Computed values

At the MACE-MPA-0 (machine-learned potential) level, triclinic K8TiPbO8 in P1 shows a compression modulus of 34 GPa.

At the RPBE level, the (110) surface of Ti2GaAl in Pmmm (4.6 Å film) (remark: doubtful: it includes the strain energy of another functional's geometry) shows a γ_surf of 1.5 J/m².

According to PBE, orthorhombic CsAuO(1 0 0) in Cmcm (5.8 Å thick layer) has a computed lowest direct band-gap energy E_dir of 1.367 eV.

At the vdW-DF-cx level, tetragonal LaY7O8H8 in P4mm shows a directionally averaged hole effective mass (harmonic mean) of 0.626 m₀.

According to PBEsol+D3, Ga replacing Zn (site 1 of 2) in 4H-ZnS in P63mc (on 1 of 16 sublattice sites) (remark: doubtful: it includes the strain energy of another functional's geometry) has an energy of substitution of 1.4 eV.

According to PBE, Ga replacing Au (13-fold site) in cubic Au5Cd8 in I-43m (on 1 of 10 sublattice sites) (remark: doubtful) has an energy of substitution of 0.4 eV.

At the HSE06 level, orthorhombic Li2HOI in Pnma shows a computed lowest direct band-gap energy E_dir of 5.453 eV.

According to r²SCAN, Sb replacing S (site 6 of 6) in trigonal ordered Mg0.125Zn0.875S0.75Se0.25 in P3m1 (16.7% Sb-doped) has a cell parameter a of 3.896 Å, a lattice parameter c of 26.26 Å, an average of the 4 shortest interatomic distances from the doping site of 2.626 Å and a relative change in volume per atom of 4.251 %.

At the PBEsol level, monoclinic RhMnS4 in P21/c shows a minimum distance between any two atoms of 2.198 Å.

According to LDA, L10 CoNi(1 1 0) in P4/mmm (8.6 Å thick layer) (remark: doubtful: it includes the strain energy of another functional's geometry) has a γ_surf of 3.0 J/m².

According to PBE, a neutral W vacancy in W2MoSi6 in C222 (36-atom cell, from the pure elements) has a formation energy of 2.1 eV.

At the PBEsol level, trigonal CaMg2Sb2(0001) in P-3m1 (7.5 Å thick layer) shows a γ_surf of 0.6 J/m².

According to HSE06@PBE, a neutral O vacancy (site 2 of 6) in monoclinic ordered Ga0.5Al1.5O3 in Cm (periodic cell with 30 atoms) has a computed largest energy gap near the Fermi level of 4.152 eV and a computed energy separation between the highest filled and lowest empty states of 4.152 eV. Measurements on Ga0.5Al1.5O3 (alloy, R-3c) find a band gap of 7.88 eV (film, XPS energy-loss onset).

At the PET-OMAD-S (machine-learned potential) level, cubic ordered LuSe0.25S0.75 in Pm-3m shows a VRH shear modulus G of 17.25 GPa, an E_Hill of 47.04 GPa, a Γ-point frequency of the computational cell's topmost phonon branch of 286.3 cm-1 and a mixing enthalpy with respect to Fm-3m LuS and Fm-3m LuSe of 20.37 meV/atom.

According to HSEsol, a freestanding sheet of monoclinic ordered Sn0.5Ge0.5Se2 in C2/m (layer count 2) has an ionisation energy of 6.3 eV.

At the HSE06 level, CdBiO2Br in P21/m shows a computed lowest direct band-gap energy E_dir of 3.981 eV.

At the r²SCAN level, orthorhombic Ta3CN2 in Amm2 shows an electronic density of states near the Fermi level (within about 0.4 eV) of 0.225 states/eV per atom.

According to WC, TiSn3S4Te2Se2 in C2/m has an electronic density of states near the Fermi level (within about 0.4 eV) of 0.372 states/eV per atom.

At the r²SCAN level, a neutral Si vacancy in orthorhombic ordered Sn0.25Ge0.25Si0.5O2 in Cmmm (24-atom supercell, elemental reference states) (remark: doubtful: it includes the strain energy of another functional's geometry) shows a formation energy of 13.9 eV.

At the PBEsol level, a neutral Co vacancy (site 2 of 2) in hexagonal ordered Ta0.5Nb0.5Co3 in P-6m2 (periodic cell with 24 atoms) shows an electronic density of states near the Fermi level (within about 0.4 eV) of 1.137 states/eV per atom.

According to PBEsol, orthorhombic Pb2O3(0 1 0) in Cmcm (11.1 Å thick layer) has a γ_surf of 0.3 J/m².

At the WC level, orthorhombic VW2Si6(0 0 1) in Fmmm (20.4 Å thick layer) shows a work function φ of 4.3 eV.

According to WC, monoclinic Zr2TiN3 in P2/m has an electronic density of states near the Fermi level (within about 0.4 eV) of 0.399 states/eV per atom.

According to PBE, O3-NaCoO2(11-20) (8.8 Å thick layer) has a work function φ of 3.3 eV.

According to MS2, orthorhombic MoSSe in Imm2 has a computed VBM–CBM gap of 0.8 eV. In the lab, MoSSe (P3m1) shows a band gap of 1.96 eV (film, 1 layer, 13 K, scanning tunnelling spectroscopy).

According to LDA, gamma-Fe2SiO4 in Fd-3m has a cell parameter a of 8.080 Å. In the lab, Fe2SiO4 (Fd-3m) shows a = 8.234 Å (γ (spinel), 296 K, X-ray diffraction).

According to PBE, a neutral Na vacancy in NaAlGe in P4/nmm (24-atom cell) has an electronic density of states near the Fermi level (within about 0.4 eV) of 0.186 states/eV per atom.

According to WC, hexagonal close-packed Y(0001) (16.7 Å thick layer) has an electronic density of states near the Fermi level (within about 0.2 eV) of 2.227 states/eV per atom.

At the PET-MAD-S 1.6 (machine-learned potential) level, cubic ordered PbTe0.25Se0.75 in Pm-3m shows a formation enthalpy of -0.6 eV per atom.

At the PBE level, HfSnGeSi3N8 in Pm (remark: doubtful: the cell and its end members may not have kept one structure) shows a mixing enthalpy with respect to Pm Sn2GeSi3N8 and Pm Hf2GeSi3N8 of 3.155 meV/atom.

According to r²SCAN, a neutral P vacancy (next to 2 Ca, 4 Cd and 1 Sr) in monoclinic ordered Sr0.5Ca0.5Cd2P2 in C2/m (periodic cell with 30 atoms) has a computed largest energy gap near the Fermi level of 0.686 eV and a computed energy separation between the highest filled and lowest empty states of 0.000 eV.

According to PBEsol, Ni2GeSi in P21 has an electronic density of states near the Fermi level (within about 0.2 eV) of 0.389 states/eV per atom.